DFT results

At the DFT (PBEsol) level, L12 NiPd3 shows an average DOS within approximately ±0.4 eV of the Fermi level of 1.542 states/eV per atom, a spin polarisation near the Fermi level of -39.19 %, an arithmetic mean of the Voigt and Reuss shear moduli of 68.92 GPa, a VRH Young's modulus of 185.9 GPa, a largest normal-mode wavenumber at the simulation cell's Brillouin-zone center of 240.8 cm⁻¹ and a max. atomic spin moment ms of 0.765 μB.

At the DFT (PBEsol) level, the (0001) face of alpha-titanium (#194) (9.3 Å film) shows a work function Φ of 3.9 eV. Measurements on the (0001) surface of Ti (P63/mmc) find a work function of 4.6 eV ((0001) face).

According to HSE06 hybrid DFT, the (110) face of zinc-blende aluminum nitride (6.2 Å film) has a calculated energy band gap of 3.8 eV. In experiments on bulk AlN (zincblende, F-43m), the band gap is 5.34 eV.

At the DFT (PBEsol) level, a selenium atom occupying a chlorine lattice site in cesium silver indium chloride double perovskite (#225) (16.7% Se) shows a total magnetic moment per cell of 1 μB and a max. atomic spin moment ms of 0.461 μB.

At the DFT-LDA level, a chlorine atom occupying a sulfur lattice site in trigonal ZrHfS2Se2 (#164) (1 in 8) (remark: doubtful) shows a total magnetic moment per cell of 0.010 μB and a max. atomic spin moment ms of 0.001 μB.

At the DFT (PBE) level, tetragonal Sc2BC2 (#139) shows a volume per atom of 12 Å³/atom.

At the SevenNet-l3i5 (machine-learned potential) level, a neutral vacancy on the silver sublattice in hexagonal silver oxide (27-atom cell, O-rich) shows a defect formation enthalpy ΔHf of 1.4 eV.

According to DFT (PBEsol), a lead atom occupying a lithium lattice site in cubic ScLiSn (#216) (1 in 8) (remark: doubtful: it includes the strain energy of another functional's geometry) has an energy of substitution of 1.2 eV.

At the DFT (PBE) level, monoclinic YSc2In2N5 (#12) shows a frequency of the lowest Γ-point optical mode (negative values denote imaginary frequencies) of 108.9 cm⁻¹.

According to r²SCAN+D3(BJ)-ATM, the (001) face of monoclinic hafnium titanate (#13) (5.1 Å film) (remark: doubtful: it includes the strain energy of another functional's geometry) has an E_surf of 1.5 J m⁻².

According to DFT (PBEsol), a carbon atom occupying a nitrogen lattice site (next to 4 Cr and 2 Ti) in monoclinic ZrTi3Cr2N6 (#10) (8.33% C) has an average DOS within approximately ±0.4 eV of the Fermi level of 0.435 states/eV per atom, a spin polarisation near the Fermi level of -1.77 %, a total magnetic moment per cell of 7.201 μB and a max. atomic spin moment ms of 1.984 μB.

At the PET-OMAD-S (machine-learned potential) level, monoclinic Sn2PbSi3Ge6 (#8) shows an arithmetic mean of the Voigt and Reuss shear moduli of 28.13 GPa, a VRH Young's modulus of 72.66 GPa, a largest normal-mode wavenumber at the simulation cell's Brillouin-zone center of 370.7 cm⁻¹ and a mixing energy relative to SnSiGe2 and PbSiGe2 in the Cm structure of 3.407 meV atom⁻¹.

At the PET-OMat-S (machine-learned potential) level, an isolated sheet of monoclinic Mo4STe7 (#6) (1 layer) (remark: doubtful: it includes the strain energy of another functional's geometry) shows a formation energy of -0.3 eV atom⁻¹.

According to RPBE, the (010) face of orthorhombic CoFe (#65) (12.1 Å film) has a work function Φ of 4.5 eV.

At the HSE06@PBE level, trigonal Ga2TeSe (#164) shows a calculated energy band gap of 1.0 eV. In experiments on GaTe0.5Se0.5 (alloy, monoclinic, C2/m), the band gap is 1.8 eV (nanostructure, photoluminescence).

According to DFT (PBEsol), a lead atom occupying an aluminum lattice site (4-fold site) in monoclinic GaAlO3 (#8) (25% Pb) (remark: doubtful) has a total magnetic moment per cell of 0.136 μB and a max. atomic spin moment ms of 0.030 μB.

According to r2SCAN meta-GGA, a phosphorus atom occupying an oxygen lattice site in rutile titanium dioxide (1 in 16) has a total magnetic moment per cell of 1 μB and a max. atomic spin moment ms of 0.399 μB.

At the r2SCAN meta-GGA level, trigonal Ge3Si (#156) shows a calculated width of the largest electronic gap close to EF of 0.484 eV and a calculated energy of the lowest unoccupied state relative to the highest occupied state of 0.484 eV.

At the MACE-MPA-0 (machine-learned potential) level, trigonal SnSi2Ge3 (#156) shows an arithmetic mean of the Voigt and Reuss shear moduli of 29.99 GPa, a VRH Young's modulus of 78.04 GPa, an elastic constant C11 of 107.3 GPa, an elastic constant C12 of 44.19 GPa, an elastic constant C13 of 42.28 GPa and an elastic constant C33 of 117.4 GPa.

At the DFT (PBEsol) level, a phosphorus atom occupying a silicon lattice site in 3C-silicon carbide (1 in 16) shows an energy of substitution of 1.3 eV.

According to HSE06@PBE, trigonal MgCdTe2 (#156) has a calculated width of the largest electronic gap close to EF of 1.972 eV and a calculated energy of the lowest unoccupied state relative to the highest occupied state of 1.972 eV.

According to DFT (PBE), the (10-11) surface of ilmenite NaSbO3 (R-3) (13.5 Å film) has an E_surf of 0.9 J m⁻².

At the DFT (PBE) level, the (010) surface of In2AlPAs2 (Cm) (4.2 Å film) shows an ionization potential of 5.4 eV.

According to DFT (PBEsol), the (010) face of monoclinic TiIrO4 (#14) (7.3 Å film) has a work function Φ of 6.1 eV.